Calculated properties

## Rh1 Ru2(10-11) surface (P-3m1), film 9.2 angstroms in thickness
CHGNet 0.3.0 (machine-learned potential) results
γ_surf: 1.77 J m⁻²

## Hf2TiV2N5 (R3m), O substituting for N (site 1 of 5), 1 in 20
GGA-PBEsol results
average DOS within approximately ±0.4 eV of the Fermi level: 0.471 states/eV per atom
electron spin polarization in an energy window around EF: 1.17 %
maximum atom-resolved spin moment: 0.851 μB

## TaW3S7Se (Cm)
SG4 results
average DOS within approximately ±0.4 eV of the Fermi level: 0.269 states/eV per atom

## ordered SnTe0.75S0.25 (Cmc2_1)
r²SCAN+rVV10 results
mass per unit volume: 6.013 g cm⁻³
mean distance to the closest neighbouring atom: 2.790 angstrom
a-axis length: 8.651 angstrom
cell length b: 9.460 angstrom
unit cell dimension c: 12.01 angstrom
mean interatomic distance between sulfur and its 3 nearest neighbouring atoms: 2.640 angstrom

## ZnSn2Bi (R3m)
GGA-PBEsol results
volume per atom: 26.4 Å^3/atom

## Pb4 S2 Se1 Sn2 Te3 (Amm2)
MACE-MPA-0 (machine-learned potential) results
E_form: -0.39 eV per atom

## Al3 Sc1 Te6 (R3)
CAM-B3LYP results
theoretical bandgap: 3.14 eV

## Hf1 Mo4 O16 Zr1 (Pm)
PBEsol+U results
remark: doubtful: it includes the strain energy of another functional's geometry
enthalpy of mixing ΔH_mix from the Pmn21 end members ZrMo2O8 and HfMo2O8: 0.067 meV atom⁻¹

## Al4 Ni8 Sc1 Ti2 Zr1 (I4/mmm)
PET-OMat-S (machine-learned potential) results
bulk elastic modulus: 152 GPa

## Nb1 Sn1 Ti2 (Fm-3m), neutral titanium-on-tin antisite, periodic cell with 32 atoms
r²SCAN results
average DOS within approximately ±0.4 eV of the Fermi level: 0.901 states/eV per atom

## As1 Te2 Tl1(11-20) surface (R3m), film 4.2 angstroms in thickness
r²SCAN results
γ_surf: 0.13 J m⁻²

## GaB4P5 (Imm2), neutral B vacancy (site 2 of 2), 30-atom cell
HSE results
theoretical widest band gap in the vicinity of the Fermi level: 0.560 eV
theoretical occupied-unoccupied gap: 0.000 eV

## trirutile-type NiTa2O6, lead substitutional on nickel, substituted fraction x = 1/4
r²SCAN results
total spin moment ms of the cell: 6 μB
maximum atom-resolved spin moment: 1.700 μB

## C1 Ge2 Si13 (Cm), neutral silicon vacancy (site 10 of 13), 32-atom supercell, elemental reference states
AM05 results
remark: doubtful: it includes the strain energy of another functional's geometry
defect formation energy: 2.45 eV

## FePtNi2 (I-4m2)
r²SCAN results
average DOS within approximately ±0.2 eV of the Fermi level: 0.850 states/eV per atom
average electron speed at the Fermi level: 2.841 10⁵ m/s
electron spin polarization in an energy window around EF: -66.45 %
maximum atom-resolved spin moment: 3.276 μB

## Al3 As2 Sb1(10-10) surface (P6_3mc), film 7.1 angstroms in thickness
MACE-MPA-0+D3(BJ) (machine-learned potential) results
γ_surf: 0.73 J m⁻²

## Cu3Au-type CrPt3, cobalt substitutional on platinum, substituted fraction x = 1/24
r²SCAN results
maximum atom-resolved spin moment: 3.209 μB

## Cl3 In1 Mg1 (Pm-3m), neutral chlorine-on-indium antisite, periodic cell with 40 atoms
HSE results
remark: doubtful: the cell's symmetry or starting geometry may have kept it from a lower structure
theoretical widest band gap in the vicinity of the Fermi level: 3.334 eV
theoretical occupied-unoccupied gap: 0.000 eV
total spin moment ms of the cell: 1.999 μB
maximum atom-resolved spin moment: 0.676 μB

## Cd1 Ga3 V1 Zn2 (C2/m)
LDA results
bulk elastic modulus: 113 GPa

## S1 Se1 W1 (Pnma), free-standing 2D crystal, 2-layer slab
HISS results
theoretical lowest direct band-gap energy E_dir: 2.208 eV
hole effective mass (harmonic mean over directions): 0.917 m_e
observed: S1 Se1 W1 (alloy, P63/mmc): optical gap 1.77 eV (1 layer, micro-photoluminescence peak)

## Br2 Zr1(10-11) surface (R-3), film 14.5 angstroms in thickness
HSEsol+SOC results
theoretical lowest direct band-gap energy E_dir: 0.716 eV

## P4 S1 Y5(110) surface (I4/m), film 12.5 angstroms in thickness
LDA results
remark: doubtful: it includes the strain energy of another functional's geometry
γ_surf: 1.46 J m⁻²

## P1 Sb1 Sn1 Zn1(010) surface (Cc), film 8.4 angstroms in thickness
PET-OMat-S (machine-learned potential) results
γ_surf: 0.49 J m⁻²

## Ta2PtPd4 (C2/m)
MACE-MPA-0 (machine-learned potential) results
E_form: -0.50 eV per atom